First-principles data

Sb6C5O5 (Cm) by DFT-r2SCAN (remark: doubtful) => hole eff. mass (directional harmonic avg.) 0.541 m₀
MoW3S8 (Imm2, orthorhombic), ε_biax = -2% in the (010) plane by PET-OMat-S+D3(BJ) (machine-learned potential) => V/N 17.1 Å³ per atom
TlSbO2 (P4mm), -2.25% biaxial strain in the (001) plane by PBE+D3(BJ) => static dielectric constant 16.2
Mg2AsCl (R3m, rhombohedral), external pressure of 2 GPa by PET-OMAD-S (machine-learned potential) (remark: without LO-TO splitting) => highest Γ-point phonon frequency 341 1/cm
Sr2RuO2S2 (I4/mmm), +1.5% biaxial strain in the (110) plane by DFT-PBEsol => V/N 17.4 Å³ per atom
open-framework silicon (Si24) by GFN1-xTB (tight binding) (remark: without LO-TO splitting) => highest Γ-point phonon frequency 478 1/cm; vs experiment: Si (Fd-3m): highest zone-centre phonon 520 cm⁻¹ (Raman scattering)
Al2SbAs (R3m, rhombohedral), ε_biax = -2.4% in the (0001) plane by GW (G0W0@PBE) => calculated band-gap energy 1.28 eV
Y2InN3 (Immm) by LAK => m_e* 0.41 m₀
Al4P3As (Amm2, orthorhombic), +2.4% [010] uniaxial strain by DFT-HSE06 => calculated minimum direct band gap 2.038 eV
AuIn2Sb3 (P-3m1, trigonal) by SevenNet-l3i5 (machine-learned potential) => elastic stiffness c11 38.75 GPa, elastic stiffness c12 38.92 GPa, elastic stiffness c13 32.33 GPa, elastic stiffness c33 45.04 GPa, elastic stiffness c44 4.26 GPa
ZrHfBa2O6 (P4/mmm, tetragonal), using the Sr2HfZrO6 cell parameters by DFT-r2SCAN => average distance from each atom to its closest neighbor 2.234 Å, mean distance d_avg of the 12 nearest atoms from the Ba site 2.922 Å
Ni3Fe2Mn (P2/m, monoclinic), (001) in-plane biaxial strain of +3%, no out-of-plane cell relaxation by DFT-PBE => density of states within about 0.2 eV of the Fermi energy 0.709 states/eV per atom, spin polarisation of the electronic states near the Fermi level -43.47 %, largest local magnetic moment (spin contribution) 3.392 Bohr magnetons, average of the two in-plane principal stresses (tension taken as positive) 10.33 GPa
PdCo2TiSi8 (P4/mmm, tetragonal) by MACE-MPA-0 (machine-learned potential) => elastic stiffness c44 73.50 GPa, Poisson's ratio (Voigt–Reuss–Hill average) 0.344, polycrystalline longitudinal elastic wave velocity v_l 6.635 km/s, polycrystalline shear wave velocity 3.238 km/s, Debye temperature derived from elastic moduli 444.2 K
Al4SbPAs2 (Pm, monoclinic), +1.5% [001] uniaxial strain by DFT-r2SCAN => V/N 24.0 Å³ per atom
CuIrTi6 (Pm-3, cubic) by DFT-PBEsol => formation energy per atom -0.32 eV atom⁻¹
SnGe2SiO8 (Cmm2, orthorhombic), ε_biax = -2% in the (001) plane by MACE-MPA-0+D3(BJ) (machine-learned potential) => strain energy per atom 10.04 meV per atom, average of the two in-plane principal stresses (tension taken as positive) -8.563 GPa
YGa3N4 (Pmmm) by PET-MAD-S 1.6 (machine-learned potential) => formation energy per atom -0.54 eV atom⁻¹
InCo2Sb (P21, monoclinic), -0.75% [001] uniaxial strain by DFT-r2SCAN => longest center-to-vertex distance in the Co coordination polyhedron 3.259 Å, avg. transverse strain ε_T 0.257 %
SnTi2Ba3O9 (Amm2, orthorhombic) by MACE-MPA-0 (machine-learned potential) => V/N 13.6 Å³ per atom
Sb3InSe2Te4, nanosheet, uniaxial strain ε_yy = +1.5%, y in-plane and ⊥ shortest lattice vector by DFT-PBE => strain energy per atom 0.978 meV per atom, in-plane uniaxial stress (+ tensile, − compressive) 0.678 N/m
fluorite-type nickel disilicide by DFT-r2SCAN => density of states within about 0.2 eV of the Fermi energy 0.272 states/eV per atom, avg. Fermi velocity v_F 6.682 10⁵ m/s
Ca6Sb3Br2Cl (P31m, trigonal) by LAK => m_e* 0.37 m₀
NiCdO2 (P3m1, trigonal) by DFT-PBE => density of states within about 0.2 eV of the Fermi energy 0.475 states/eV per atom, avg. Fermi velocity v_F 1.821 10⁵ m/s, spin polarisation of the electronic states near the Fermi level -94.25 %, largest local magnetic moment (spin contribution) 1.579 Bohr magnetons
anatase titanium dioxide (I41/amd, tetragonal) by GFN1-xTB (tight binding) => V/N 10.2 Å³ per atom; vs experiment: volume 11.17 Å³/atom (diffraction)
gallium antimonide (GaSb) (Pm-3m, cubic) by HSE06+D3(BJ) => calculated band-gap energy 0.00 eV; vs experiment: GaSb (zincblende, F-43m): band gap 0.67 eV (300 K)
Ti2SnPb3O9 (Cm, monoclinic), -1% [010] uniaxial strain by DFT (LDA) (remark: doubtful: the cell may not be fully relaxed) => m_e* 1.20 m₀
Al2Cu2Co (R3m, rhombohedral) by EAM (force field) (remark: without LO-TO splitting) => highest Γ-point phonon frequency 298 1/cm
trigonal tellurium (P3121, trigonal), ε_biax = +1.5% in the (11-20) plane by DFT (LDA) => lowest optical-branch frequency at the BZ center (negative for an imaginary mode) 76.09 1/cm
D03 GaFe3 by PET-OMat-S (machine-learned potential) => V/N 11.9 Å³ per atom; vs experiment: GaFe3 (Pm-3m): volume 12.67 Å³/atom (diffraction)
Eu6Pt13Al4 (Im-3m) by PBE+U => formation energy per atom -0.91 eV atom⁻¹
Ga3NAs2 (Imm2, orthorhombic) by DFT-PBEsol => density of states within about 0.2 eV of the Fermi energy 0.038 states/eV per atom
MgZn2O3 (Cmc21), +3% biaxial strain in the (001) plane, other dimensions held by PET-MAD-S 1.6 (machine-learned potential) => strain energy per atom 20.20 meV per atom, average of the two in-plane principal stresses (tension taken as positive) 8.563 GPa